{"compound": "L21 AlCo₂Fe", "observed": "AlCo2Fe (alloy, Pm-3m): formation enthalpy = -90 kJ/mol (298 K, high-temperature direct synthesis calorimetry)", "method": "RPA@PBEsol", "remark": "doubtful: it includes the strain energy of another functional's geometry", "formation energy from the elements [eV atom⁻¹]": -0.34}
{"compound": "AlPt₆Y₂", "space_group": "C2/m", "method": "SG4", "formation energy from the elements [eV atom⁻¹]": -1.01}
{"compound": "BaCuAs", "space_group": "I41md", "method": "r²SCAN", "formation energy from the elements [eV atom⁻¹]": -0.87}
{"compound": "HfMo₂O₈Ti", "space_group": "P2/m", "method": "GGA-PBEsol", "formation energy from the elements [eV atom⁻¹]": -2.57}
{"compound": "AuO₈P₃", "space_group": "C2/m", "method": "TPSS", "formation energy from the elements [eV atom⁻¹]": -1.66}
{"compound": "MgMoF6", "space_group": "R-3", "method": "GGA-PBEsol", "formation energy from the elements [eV atom⁻¹]": -2.83}
{"compound": "NbS₃Te₃Zr₂", "space_group": "P3m1", "method": "LAK", "remark": "doubtful: it includes the strain energy of another functional's geometry", "formation energy from the elements [eV atom⁻¹]": -1.11}
{"compound": "C₁₀H₈ClP₃", "space_group": "P-1", "method": "mBEEF", "remark": "doubtful: it includes the strain energy of another functional's geometry", "formation energy from the elements [eV atom⁻¹]": 0.04}